Formula  Symmetry  Theory  Mean atomic volume [Å3/atom]  measured
TiBO₃  C2/c  r²SCAN+U  9.5  TiBO3 (R-3c): volume 9.42 Å³/atom (diffraction)
scandium niobium oxide ScNb₃O₆  R32  r2SCAN  12.0  -
magnesium mercury cadmium sulfide MgHgCd₂S₄  I-42m  r2SCAN  24.8  -
Cs₄RbSiBiAs₂  P2₁/m  r2SCAN  42.6  -
AgIn2AsS2  Cmc21  r2SCAN  25.9  -
β-InGaO₃  -  r2SCAN  12.3  InGaO3 (P63/mmc): volume 11.42 Å³/atom (diffraction)
Y₂CF  R-3m  r2SCAN  16.2  -
scandium titanium boride ScTiB₄  P6/mmm  r2SCAN  9.2  -